Calculated properties

Ta4Te5S3, sheet
functional: LDA
remark: doubtful: it includes the strain energy of another functional's geometry
alloy formation energy referenced to the corresponding TaS₂ and TaTe₂ sheets: -25.51 meV per atom

In₂SeS (space group P3m1), two-dimensional (2D) nanosheet, 4 ML
functional: PBE+D3(BJ)
energy of cleavage: 0.31 J/m2

ferroelectric lithium metaniobate (space group R3c), (112̄0) face, 7.7 Å slab
functional: GGA-PBE
remark: doubtful: it includes the strain energy of another functional's geometry
surface energy σ: 1.02 J/m2

germanium oxide (space group P1)
functional: MACE-MPA-0 (machine-learned potential)
mean atomic volume: 20.2 Å³ per atom
experiment: GeO2 (P42/mnm): volume 9.20 Å³/atom (diffraction)

FeNiB₂ (space group P2₁/m), (0 1 0) face, 7.5 Å slab
functional: GGA-PBE
remark: doubtful
VBM depth below vacuum: 5.09 eV

cobalt metastannate (space group R3̄)
functional: LDA
magnetic moment: 0.60 μB/atom

cubic boron monophosphide, (1 1 0) face, 6.4 Å slab
functional: GGA-PBE
mean distance to the closest neighbouring atom: 1.916 Å
z_max − z_min of the slab's atomic positions: 5.099 Å
smallest interatomic separation: 1.893 Å

TiPtSi (space group F-43m)
functional: GGA-PBEsol
remark: doubtful
static dielectric constant κ: 23.1

Ge₂CO₂ (space group I4̄m2), neutral Va_O, (001) biaxial strain ε = -0.5% (indexed on the ordered crystal's axes), 25 atoms per cell
functional: PBE+D3(BJ)
mean radial shift ⟨Δr⟩ of the defect's first neighbours (negative if inward): -0.114 Å
maximum change in position of a host atom: 0.115 Å

Mg₂STe (space group Cm)
functional: GGA-PBE
unit cell dimension a: 15.81 Å
cell length b: 4.338 Å
lattice parameter c: 7.456 Å
D_calc: 3.065 g/cc
mean distance to the closest neighbouring atom: 2.563 Å
conventional unit cell angle β: 118.1 deg

zircon-type ZrSiO₄, (1 1 0) face, 9.4 Å slab
functional: GGA-PBEsol
electron affinity: 3.56 eV

Ga₃P₂As (space group P3m1)
functional: GGA-PBEsol
calculated bandgap: 1.19 eV

Fe₂Ni₃ (space group C2/m), (1 0 0) face, 7.1 Å slab
functional: GGA-PBEsol
work function: 4.41 eV

SnGeSi₂O₈ (space group P1)
functional: GGA-PBEsol
remark: doubtful
orientationally averaged effective hole mass (harmonic average): 3.339 m0

YFePt₄ (space group P6̄m2)
functional: GGA-PBEsol
D_calc: 14.90 g/cc
mean distance to the closest neighbouring atom: 2.682 Å
unit cell dimension a: 5.280 Å
lattice parameter c: 4.271 Å
average bond length from Pt to its 6 closest atoms: 2.621 Å

Cs3HF2 (space group Immm), (001) surface, 19.2 Å film
functional: LDA
VBM depth below vacuum: 2.67 eV